DFT-PBE gives O<sub>3</sub>PbSn (Amm2) (+2.25% biaxial strain in the (010) plane, other dimensions held) a computed E<sub>g</sub> of 0.48 eV. Experimentally, unstrained O3PbSn (Fd-3m) has a band gap of 2.8 eV (powder, UV-vis diffuse reflectance).